DFT results

| crystal | space group | method | remark | incompressibility [GPa] | experiment |
|---|---|---|---|---|---|
| fcc Sr | - | GGA-PBE | doubtful: differences from other cells or methods may come from unequal k-meshes, smearings or other settings | 12 | bulk modulus = 11.61 GPa |
| Hf₃C₂N | I4/mmm, No. 139 | PET-MAD-S 1.6 (machine-learned potential) | - | 223 | - |
| Nb | - | r²SCAN | - | 175 | bulk modulus = 170 GPa |
| TaNS | P4/nmm, No. 129 | GGA-PBEsol | - | 223 | - |
| bismuth antimonide (BiSb₃) | Fm3̄m, No. 225 | PET-OMat-S (machine-learned potential) | - | 56 | - |
| Ga4Sb3As | P-43m | PET-OMat-S (machine-learned potential) | - | 47 | - |
| zinc blende CdS | - | PET-OMat-S (machine-learned potential) | - | 53 | CdS (P63mc): bulk modulus = 62 GPa |
| W2Se3Te | Pmn21 | PET-OMat-S+D3(BJ) (machine-learned potential) | - | 53 | - |